When Cd3Sn2SeTe4 (space group Imm2) is calculated with DFT-HSE06, the calculated band gap is 0.0 eV.
When MgZn6Se5Te2 (space group R3m) ((0001) plane strained biaxially by +1.6%, remaining dimensions unchanged) is calculated with DFT-r2SCAN, the calculated band gap is 0.8 eV.
We ran DFT-HSE06 on Mg2NbSb3 (space group Cmcm) and found that its calculated band gap is 0.0 eV.
When Cr2Pd2AgAu3 (space group Fmmm) is calculated with BEEF-vdW, the calculated band gap is 0.0 eV.
When C14H4S12 (space group P21) (uniaxial strain ε = -2.4% along [100]) is calculated with r2SCAN+D4, the calculated band gap is 1.3 eV.
When silicon(IV) fluoride (SiF4) (space group C2/c) is calculated with r2SCAN+rVV10, the calculated band gap is 8.8 eV.
We ran HISS on α-O (space group C2/m) (+2% uniaxial strain along [010]) and found that its calculated band gap is 5.6 eV.
When In2Al6N4Sb3As (space group Cm) (in the Ga2Al6N4Sb3As lattice) is calculated with DFT-PBEsol, the calculated band gap is 0.0 eV.
We ran HISS on SrCd6Zn4 (space group P-6m2) and found that its calculated band gap is 0.0 eV.
We ran DFT-HSE06 on Mn3FeB3C (space group Pm) (remark: doubtful: it relaxed to a cell whose proportions differ from the given one's by over 8%) and found that its calculated band gap is 0.0 eV.
When Ti4MoAl3 (space group P4/mmm) (on the lattice of Ti4MoRu3) is calculated with rSCAN, the calculated band gap is 0.0 eV.
We ran HISS on VTaO4 (space group P2/c) (remark: doubtful) and found that its calculated band gap is 4.0 eV.
We ran DFT-PBEsol on HfNbCSn (space group P-3m1) and found that its calculated band gap is 0.0 eV.
We ran DFT-HSE06 on SrPt2AlGe (space group P4/nmm) and found that its calculated band gap is 0.0 eV.
We ran mBJ on SrAl2O4 (space group P21) (-1.5% biaxial strain in the (100) plane) and found that its calculated band gap is 6.7 eV. Measurements on unstrained SrAl2O4 (P21) find a band gap of 6.5 eV.
We ran DFT-HSE06 on cubic perovskite strontium tin oxide and found that its calculated band gap is 3.2 eV. When SrSnO3 (orthorhombic perovskite, Pnma) is measured, the band gap is 4.27 eV (indirect).
We ran DFT-PBEsol on Zr2Ru3PtSi2Ge (space group Amm2) and found that its calculated band gap is 0.0 eV.
We ran rev-vdW-DF2 on Ge3Bi2S6 (space group R3m) (under 0.5 GPa pressure) and found that its calculated band gap is 0.0 eV.
We ran DFT-r2SCAN on Ti4WCu3 (space group P4/mmm) ((100) plane strained biaxially by -4.5%, remaining dimensions unchanged) and found that its calculated band gap is 0.0 eV.
When C6H18AlCl3N2 (space group Pnma) (+2% uniaxial strain along [100]) is calculated with r2SCAN+D4, the calculated band gap is 6.6 eV.
We ran r2SCANh on Pb2Zn2SeTe3 (space group P-4m2) and found that its calculated band gap is 0.6 eV.
We ran DFT-HSE06 on Co8Mn3AlGa4 (space group Pm-3m) and found that its calculated band gap is 0.0 eV.
When Ga2ScAlO6 (space group C2/m) is calculated with DFT-r2SCAN, the calculated band gap is 2.5 eV.
We ran DFT-r2SCAN on CdZn4O5 (space group I4/mmm) and found that its calculated band gap is 0.5 eV.
When CuAgN2C2O2 (space group P-1) (P-1 chemical order, 100% hetero-pairs) is calculated with HSE06+D3(BJ), the calculated band gap is 3.1 eV.
When Pb3Sn2SSe4 (space group R3m) ((0001)-plane biaxial strain: -1.5%) is calculated with GAM, the calculated band gap is 0.3 eV.
We ran WC on In2Al2P3Sb (space group Cm) (in the Ga2Al2P3Sb lattice) and found that its calculated band gap is 0.3 eV.
When Ga5Al2N7 (space group Imm2) (Imm2 chemical order, 29% hetero-pairs) is calculated with DFT-HSE06, the calculated band gap is 3.5 eV.
We ran vdW-DF-C09 on S (space group Pnnm) (+0.8% biaxial strain in the (010) plane) and found that its calculated band gap is 2.1 eV. In experiments on unstrained S (Fddd), the band gap is 2.65 eV (direct).
When HfFe2 (space group Fd-3m) (up-up-down-down spin configuration) is calculated with DFT-r2SCAN, the calculated band gap is 0.0 eV.
When Mo3Cr2 (space group P4/mmm) is calculated with DFT-HSE06, the calculated band gap is 0.0 eV.
When CrAu2 (space group I4/mmm) is calculated with DFT (LDA), the calculated band gap is 0.0 eV.